Simulation summary

With PET-OMAD-S (machine-learned potential), we obtain for rhombohedral NaInO2 in #166 a shear modulus (Hill average) of 56.93 GPa, a Young's modulus (Hill average) of 141.9 GPa, an elastic constant C11 of 216.2 GPa, an elastic constant C12 of 72.02 GPa, an elastic constant C13 of 39.53 GPa and an elastic constant C33 of 137.2 GPa.
With PET-OMat-S (machine-learned potential), we obtain for Ta3Ru2Al in P4/mmm a shear modulus (Hill average) of 80.28 GPa, a Young's modulus (Hill average) of 210.9 GPa, an elastic constant C11 of 343.6 GPa, an elastic constant C12 of 112.9 GPa, an elastic constant C13 of 142.2 GPa and an elastic constant C33 of 233.7 GPa.
Calculations on Al2PSb in P-4m2 with PBEsol yield a shear modulus (Hill average) of 35.98 GPa, a Young's modulus (Hill average) of 91.65 GPa, an elastic constant C11 of 123.6 GPa, an elastic constant C12 of 28.77 GPa and an elastic constant C13 of 50.52 GPa.
With PET-OMat-S (machine-learned potential), we obtain for hexagonal IrCu in #187 a shear modulus (Hill average) of 79.85 GPa, a Young's modulus (Hill average) of 213.9 GPa, an elastic constant C11 of 400.4 GPa, an elastic constant C12 of 192.5 GPa, an elastic constant C13 of 124.1 GPa and an elastic constant C33 of 337.2 GPa.
With PET-OMAD-S (machine-learned potential), we obtain for cubic CsI in #225 a shear modulus (Hill average) of 3.77 GPa, a Young's modulus (Hill average) of 9.94 GPa, an elastic constant C11 of 22.33 GPa, an elastic constant C12 of 2.64 GPa, an elastic constant C44 of 1.72 GPa and a highest zone-centre vibration of the computed cell of 60.04 cm⁻¹. Measurements on CsI (CsCl type, Pm-3m) find a shear modulus of 7.3 GPa. Measurements on CsI (cubic, Pm-3m) find a Young's modulus of 18 GPa (293 K, polycrystal average from single-crystal data).
With PET-OMAD-S (machine-learned potential), we obtain for rock salt BaTe in #225 a shear modulus (Hill average) of 15.68 GPa, a Young's modulus (Hill average) of 40.08 GPa, an elastic constant C11 of 72.89 GPa, an elastic constant C12 of 8.63 GPa, an elastic constant C44 of 9.27 GPa and a highest zone-centre vibration of the computed cell of 98.98 cm⁻¹.
Calculations on hexagonal close-packed Sr with PET-OMAD-S (machine-learned potential) yield a shear modulus (Hill average) of 6.19 GPa, a Young's modulus (Hill average) of 15.79 GPa, an elastic constant C11 of 20.05 GPa, an elastic constant C12 of 10.87 GPa, an elastic constant C13 of 4.10 GPa and an elastic constant C33 of 27.30 GPa. Experimentally, Sr (Fm-3m) has a Young's modulus of 15.7 GPa. Experimentally, Sr (fcc, Fm-3m) has a shear modulus of 6.08 GPa (298 K, annealed).
Calculations on cubic ZrNbMo2 in #225 with MACE-MPA-0 (machine-learned potential) yield a shear modulus (Hill average) of 24.99 GPa, a Young's modulus (Hill average) of 72.04 GPa, an elastic constant C11 of 340.5 GPa, an elastic constant C12 of 138.6 GPa, an elastic constant C44 of 4.32 GPa and a Poisson's ratio (Hill average) of 0.442.
With PBE, we obtain for C in Fd-3m (at 4 GPa) a shear modulus (Hill average) of 528.8 GPa, a Young's modulus (Hill average) of 1139 GPa, an elastic constant C11 of 1073 GPa, an elastic constant C12 of 135.8 GPa and an elastic constant C44 of 573.4 GPa. Experiment gives C (Fd-3m) at ambient pressure a C12 of 124 GPa (single crystal, 300 K). Experiment gives C (cubic, Fd-3m) at ambient pressure a C44 of 577.4 GPa (298 K). Experiment gives C (diamond, Fd-3m) at ambient pressure a shear modulus of 534.3 GPa (Brillouin scattering), a Young's modulus of 1000 GPa and a C11 of 1076 GPa (single crystal, 298 K, adiabatic).
With GFN1-xTB (tight binding), we obtain for fcc Cu a shear modulus (Hill average) of 17.89 GPa, a Young's modulus (Hill average) of 49.58 GPa, an elastic constant C11 of 86.84 GPa, an elastic constant C12 of 64.76 GPa, an elastic constant C44 of 24.74 GPa and a Poisson's ratio (Hill average) of 0.385. Experiment gives it a shear modulus of 45 GPa (291 K), a Young's modulus of 120 GPa (hard drawn), a C11 of 168 GPa (fcc, single crystal), a C12 of 121 GPa (fcc, single crystal, 298 K), a C44 of 75 GPa (cubic, single crystal, 298 K) and a Poisson's ratio of 0.34 (fcc, 298 K).
With PET-OMAD-S (machine-learned potential), we obtain for monoclinic Tl2Bi2TeSe3 in #8 a shear modulus (Hill average) of 17.72 GPa, a Young's modulus (Hill average) of 45.57 GPa, a highest zone-centre vibration of the computed cell of 136.0 cm⁻¹, an energy of mixing from TlBiSe2 and TlBiTe2 in the R-3m structure of 4.512 meV/atom, a Poisson's ratio (Hill average) of 0.286 and a longitudinal speed of sound in a polycrystal of 2.671 km/s.
Calculations on tetragonal Hf2SiGeS2 in #115 with PBEsol yield a shear modulus (Hill average) of 98.00 GPa, a Young's modulus (Hill average) of 239.7 GPa, a highest zone-centre vibration of the computed cell of 371.6 cm⁻¹, an energy of mixing from HfSiS and HfGeS in the P4/nmm structure of 3.411 meV/atom, a Poisson's ratio (Hill average) of 0.223 and a longitudinal speed of sound in a polycrystal of 5.601 km/s.
Calculations on rhombohedral CdGeN2 in #166 with PET-MAD-S 1.6 (machine-learned potential) yield a shear modulus (Hill average) of 83.15 GPa, a Young's modulus (Hill average) of 218.7 GPa, an elastic constant C11 of 346.8 GPa, an elastic constant C12 of 139.5 GPa, an elastic constant C13 of 104.9 GPa and an elastic constant C33 of 384.7 GPa.
Calculations on ZnCd3S4 in P-43m with PBEsol yield a shear modulus (Hill average) of 20.84 GPa, a Young's modulus (Hill average) of 56.56 GPa, a highest zone-centre vibration of the computed cell of 298.1 cm⁻¹, an energy of mixing from ZnS and CdS in the F-43m structure of 9.951 meV/atom, a Poisson's ratio (Hill average) of 0.357 and a longitudinal speed of sound in a polycrystal of 4.448 km/s.
Calculations on rock salt SrSe in #225 with PBEsol yield a shear modulus (Hill average) of 29.22 GPa, a Young's modulus (Hill average) of 72.17 GPa, an elastic constant C11 of 106.7 GPa, an elastic constant C12 of 14.74 GPa, an elastic constant C44 of 21.38 GPa and a highest zone-centre vibration of the computed cell of 149.0 cm⁻¹.
Calculations on face-centered cubic Hf with PET-OMAD-S (machine-learned potential) yield a shear modulus (Hill average) of 29.96 GPa, a Young's modulus (Hill average) of 82.40 GPa, an elastic constant C11 of 124.7 GPa, an elastic constant C12 of 102.7 GPa, an elastic constant C44 of 56.90 GPa and a Poisson's ratio (Hill average) of 0.375. In experiments on Hf (P63/mmc), the Poisson's ratio is 0.29 (298 K). In experiments on Hf (hcp, P63/mmc), the shear modulus is 55.8 GPa. In experiments on Hf (hexagonal, P63/mmc), the Young's modulus is 138 GPa (298 K).
Calculations on In2PAs in P3m1 with PET-OMAD-S (machine-learned potential) yield a shear modulus (Hill average) of 26.98 GPa, a Young's modulus (Hill average) of 70.22 GPa, an elastic constant C11 of 96.31 GPa, an elastic constant C12 of 44.51 GPa, an elastic constant C13 of 34.01 GPa and an elastic constant C33 of 112.1 GPa.
With PBEsol, we obtain for tetragonal GeSi3 in #115 ((001) biaxial strain, ε = -1.6%) a shear modulus (Hill average) of 60.01 GPa, a Young's modulus (Hill average) of 148.9 GPa, an elastic constant C11 of 188.1 GPa, an elastic constant C12 of 35.77 GPa, an elastic constant C13 of 62.66 GPa and an elastic constant C33 of 162.2 GPa.
Calculations on cubic Cs4IBr3 in #229 with PET-OMAD-S (machine-learned potential) yield a shear modulus (Hill average) of 8.41 GPa, a Young's modulus (Hill average) of 21.09 GPa, a highest zone-centre vibration of the computed cell of 83.65 cm⁻¹, an energy of mixing from CsBr and CsI in the Pm-3m structure of 12.15 meV/atom, a Poisson's ratio (Hill average) of 0.255 and a longitudinal speed of sound in a polycrystal of 2.346 km/s.
With LDA, we obtain for tetragonal B2AsN in #115 a shear modulus (Hill average) of 183.6 GPa, a Young's modulus (Hill average) of 429.4 GPa, a highest zone-centre vibration of the computed cell of 953.3 cm⁻¹, an energy of mixing from BN and BAs in the F-43m structure of 722.8 meV/atom, a Poisson's ratio (Hill average) of 0.170 and a longitudinal speed of sound in a polycrystal of 9.653 km/s.
With PBEsol, we obtain for cubic ZnTe in #216 (at 1 GPa) a shear modulus (Hill average) of 24.27 GPa, a Young's modulus (Hill average) of 63.70 GPa, an elastic constant C11 of 77.36 GPa, an elastic constant C12 of 46.25 GPa and an elastic constant C44 of 32.70 GPa. As measured, ZnTe (B3, F-43m) at ambient pressure has a C11 of 71.1 GPa (single crystal, 295 K). As measured, ZnTe (F-43m) at ambient pressure has a shear modulus of 23.5 GPa, a Young's modulus of 60 GPa (polycrystal, 298 K) and a C44 of 31.2 GPa (300 K). As measured, ZnTe (cubic, F-43m) at ambient pressure has a C12 of 40.9 GPa.
Calculations on hcp Y in P63/mmc with PET-MAD-S 1.6 (machine-learned potential) yield a shear modulus (Hill average) of 22.66 GPa, a Young's modulus (Hill average) of 56.68 GPa, an elastic constant C11 of 72.32 GPa, an elastic constant C12 of 23.84 GPa, an elastic constant C13 of 22.36 GPa and an elastic constant C33 of 60.45 GPa. Experimentally, it has a shear modulus of 25.6 GPa (298 K), a Young's modulus of 63.6 GPa (hcp), a C11 of 77.9 GPa (295 K, measured values compiled by Hearmon), a C12 of 28.5 GPa (hexagonal, single crystal, 298 K, adiabatic), a C13 of 20 GPa (α, single crystal) and a C33 of 76.9 GPa (hexagonal, single crystal, 298 K, adiabatic).
Calculations on rock salt LaP in #225 with PBEsol yield a shear modulus (Hill average) of 45.96 GPa, a Young's modulus (Hill average) of 115.2 GPa, an elastic constant C11 of 179.5 GPa, an elastic constant C12 of 26.82 GPa, an elastic constant C44 of 32.31 GPa and a highest zone-centre vibration of the computed cell of 222.1 cm⁻¹.
With PET-OMAD-S (machine-learned potential), we obtain for AlB2-type LuB2 a shear modulus (Hill average) of 135.2 GPa, a Young's modulus (Hill average) of 323.6 GPa, an elastic constant C11 of 406.8 GPa, an elastic constant C12 of 51.59 GPa, an elastic constant C13 of 122.9 GPa and an elastic constant C33 of 224.4 GPa.
With PBEsol, we obtain for trigonal AlBNP in #156 (ε_[1-100] = -1.5%, uniaxial) a shear modulus (Hill average) of 115.7 GPa, a Young's modulus (Hill average) of 285.3 GPa, an energy relative to the unstrained cell of 2.806 meV/atom, a uniaxial stress, positive in tension of -5.192 GPa and a Poisson's ratio (Hill average) of 0.233.
Calculations on hexagonal Ta2NbCN2 in #187 with PET-MAD-S 1.6 (machine-learned potential) yield a shear modulus (Hill average) of 181.0 GPa, a Young's modulus (Hill average) of 444.6 GPa, an elastic constant C11 of 510.8 GPa, an elastic constant C12 of 131.3 GPa, an elastic constant C13 of 131.4 GPa and an elastic constant C33 of 661.9 GPa.
With PET-OMAD-S (machine-learned potential), we obtain for tetragonal Co2ZrSi2 in #139 a shear modulus (Hill average) of 106.7 GPa, a Young's modulus (Hill average) of 267.8 GPa, an elastic constant C11 of 292.4 GPa, an elastic constant C12 of 127.1 GPa, an elastic constant C13 of 119.3 GPa and an elastic constant C33 of 322.5 GPa.
With PET-OMAD-S (machine-learned potential), we obtain for zinc blende GaP in #216 a shear modulus (Hill average) of 45.04 GPa, a Young's modulus (Hill average) of 113.4 GPa, an elastic constant C11 of 119.0 GPa, an elastic constant C12 of 58.15 GPa, an elastic constant C44 of 58.58 GPa and a highest zone-centre vibration of the computed cell of 355.3 cm⁻¹. Experimentally, GaP (F-43m) has a shear modulus of 55.3 GPa (isotropic average of measured elastic constants), a Young's modulus of 142.9 GPa (zincblende, isotropic polycrystal average), a C11 of 141.2 GPa (cubic ZnS structure), a C12 of 62.5 GPa (cubic, single crystal) and a C44 of 70.3 GPa (quoted from Yogurtcu et al. 1981).
With PET-OMat-S (machine-learned potential), we obtain for trigonal Ag2CuAl in #156 a shear modulus (Hill average) of 24.14 GPa, a Young's modulus (Hill average) of 66.95 GPa, an elastic constant C11 of 127.9 GPa, an elastic constant C12 of 90.04 GPa, an elastic constant C13 of 71.96 GPa and an elastic constant C33 of 166.6 GPa.
Calculations on trigonal YOF with PBEsol yield a shear modulus (Hill average) of 67.96 GPa, a Young's modulus (Hill average) of 176.2 GPa, an elastic constant C11 of 240.1 GPa, an elastic constant C12 of 104.7 GPa and an elastic constant C13 of 100.9 GPa.
Calculations on hexagonal BaAlSi in #187 with PET-OMAD-S (machine-learned potential) yield a shear modulus (Hill average) of 35.51 GPa, a Young's modulus (Hill average) of 84.92 GPa, an elastic constant C11 of 108.4 GPa, an elastic constant C12 of 30.58 GPa, an elastic constant C13 of 21.58 GPa and an elastic constant C33 of 67.76 GPa.
Calculations on InAlN2 in R-3m with LDA yield a shear modulus (Hill average) of 142.9 GPa, a Young's modulus (Hill average) of 354.5 GPa, an elastic constant C11 of 434.2 GPa, an elastic constant C12 of 140.5 GPa and an elastic constant C13 of 100.7 GPa.